At the r2SCAN level, tetragonal LaNiO2 (space group P4/mmm) shows an elongation of the crystal's equilibrium form of 1, a flatness of the Wulff construction of 1.291, an area fraction of the dominant facet family in the Wulff shape of 36 %, a surface energy weighted by Wulff facet area fractions of 1.19 J/m^2, a formation energy of a 5-nanometer particle of -2.329 eV atom⁻¹ and a sphericity of the equilibrium crystal shape of 0.95.
At the the study of a defect (r2SCAN, against HSE06's band edges) level, the point defect Zn_Ga in tetragonal Ga2SnTe (space group I-42d) shows an E_form (mid-gap Fermi level, growth conditions favoring the defect) of 0.53 eV.
According to r2SCAN+rVV10, tetragonal In2BiSb (space group I-42d) has a surface energy of the most stable facet and termination of 0.43 J/m^2.
At the HSE06 level, monoclinic Pb8In15AlO40 (space group Cm) shows a calculated Eg of 1.66 eV.
According to r2SCAN, MgPd5Si (space group P4/mmm) has a total magnetic moment per atom of 0.00 μB per atom.
According to HSE06, orthorhombic Bi2MgO5 (space group Pbca) has a formation energy per atom of -1.35 eV atom⁻¹.
According to r2SCAN+D4, monoclinic Bi2SbTe2 (space group C2/m) has an incompressibility of 26 GPa.
At the r2SCAN level, AsTe (space group Fm-3m) shows a cell volume per atom of 25.7 A^3/atom.
According to r2SCAN+rVV10, the (11-23) surface of Cd5TeS4 (space group R3m) has a surface formation energy of 0.57 J/m^2.
At the HSE06 level, monoclinic Sr2ZnTeO6 (space group C2/m) shows a total magnetic moment per atom of 0.00 μB per atom.
According to r2SCAN, a (101)-oriented tetragonal GdNiSb2 surface (space group P4/nmm) has a surface formation energy of 0.80 J/m^2.
According to r2SCANh, PbMg8Hg3S12 (space group P1) has a calculated minimum direct band gap of 2.51 eV, a calculated Eg (with SOC) of 2.18 eV, a density ρ of 3.98 g/cm^3 and an energy above the convex hull of competing phases of 62 meV atom⁻¹.
At the r2SCAN level, CuPtTe4 (space group P2/m) shows a shear modulus of 26 GPa and a Young's modulus (Y) of 63 GPa.
At the r2SCAN+rVV10 level, the neutral point defect v_Te in rhombohedral Bi2Sn3Te6 (space group R-3m) (Te-rich limit) shows a ΔEf of 1.80 eV.
At the HSE06 level, clinokurchatovite (CaMgB2O5) shows a calculated minimum direct band gap of 7.36 eV.
According to r2SCAN, a (001)-oriented tetragonal ZrIn3 surface (space group I4/mmm) has an Ead (intact NH3, r2SCAN) of -1.07 eV.
According to r2SCANh, monoclinic Ca4ZnFe3Si8O24 (space group P2) has a r2SCANh band gap of 2.65 eV.
According to r2SCAN, a (100)-oriented tetragonal NiRu surface (space group P4/mmm) (without spin polarization) has a surface formation energy of 2.74 J/m^2.
At the r2SCAN level, the (21-31) surface of ω-Zr (space group P6/mmm) shows a work function of 3.35 eV. In the lab, Zr (P63/mmc) shows a work function of 4.05 eV (photoelectric measurement).
At the HSE06 level, huanzalaite (magnesium tungstate) shows a calculated minimum direct band gap of 4.95 eV. Experiment gives it an optical gap of 4.17 eV (at an unstated temperature, by ultraviolet–visible spectroscopy, on a sample made by solid-state reaction).
According to r2SCAN+rVV10, a (001)-oriented monoclinic RbAg3Te2 surface (space group C2/m) has a surface formation energy of 0.33 J/m^2.
According to r2SCAN, orthorhombic ZnIn2As2Se (space group Imm2) has a formation energy per atom of -0.51 eV atom⁻¹.
At the r2SCAN+rVV10 level, triclinic MnIn15Se16S8 (space group P1) (remark: the magnetic order is undecided) shows a maximum local magnetic moment of 3.65 Bohr magnetons, a Js of 0.04 T and a lowest energy among non-FM spin configurations, referenced to FM of 0.0 meV per magnetic atom.
According to r2SCAN, a (112)-oriented orthorhombic VCoSi surface (space group Pnma) has a surface formation energy of 2.51 J/m^2.